Simulation summary

- hexagonal LaMg2Al3 (P6/mmm, no. 191): MACE-MPA-0 (machine-learned potential) volume 21.6 Å³ per atom
- CoNi2Al3 (P2/m): PBEsol density 6.146 g/cm³, mean distance to the nearest neighbour 2.453 Å, lattice constant a 4.937 Å, lattice constant b 4.040 Å, lattice constant c 6.971 Å, β of the conventional cell 90.40 °
- rhombohedral NaPb (R-3m, no. 166): RPBE (remark: doubtful) energy relative to the P4/mmm structure 46.14 meV/atom
- rhombohedral Hf5C4N (R-3m, no. 166): r²SCAN+rVV10 (remark: doubtful: it includes the strain energy of another functional's geometry) formation energy -1.41 eV per atom
- rhombohedral BiSbSTe2 (R3m, no. 160): MACE-MPA-0+D3(BJ) (machine-learned potential) volume 30.1 Å³ per atom
- tetragonal Sr2NiWO6: PBEsol (remark: not the ground state) largest spin moment on one atom 1.605 μB [measured: ordered moment = 1.9 μB (for Ni, give or take 0.2, at 1.5 K, by neutron diffraction, on a powder)]
- monoclinic YGa2N3 (C2/c, no. 15), in the unit cell of YSc2N3: mBJ calculated band gap 1.79 eV
- Y2ScAlO6 (P-6m2): HSE06 calculated band gap 4.89 eV
- hexagonal ZrCo6Ge6 (P6/mmm, no. 191), -1.6% isotropic strain within the (11-20) plane: r²SCAN density of states within about 0.4 eV of the Fermi level 0.540 states/eV per atom
- SrCr2As2O8 (P1): r²SCAN net magnetic moment 0.61 μB per atom
- L12 Fe3Pt (Pm-3m): r²SCAN lowest optical phonon at the zone centre (negative if imaginary) 115.5 cm⁻¹
- cubic perovskite NaTaO3: r²SCAN (remark: doubtful) hole mass (harmonic mean over directions) 1.614 m_e
- rhombohedral LiNbS3 (R3c, no. 161), -4.5% biaxial strain parallel to (0001), zero out-of-plane strain: r²SCAN+D3(BJ)-ATM mean electron effective mass 0.60 electron masses
- In2NAs (P-4m2): PBEsol density 6.254 g/cm³, mean distance to the nearest neighbour 2.324 Å, lattice constant a 3.904 Å, lattice constant c 5.549 Å, mean distance from the N site to its 4 nearest neighbours 2.243 Å
- K3Cl2Br (I4/mmm), +3% uniaxial strain along [110]: PBEsol volume 32.9 Å³ per atom
- tetragonal Fe5Pd4Pt (P4/mmm, no. 123): PBEsol density 11.28 g/cm³, mean distance to the nearest neighbour 2.647 Å, lattice constant a 2.672 Å, lattice constant c 18.56 Å, mean distance from the Pd site to its first shell of neighbours 2.702 Å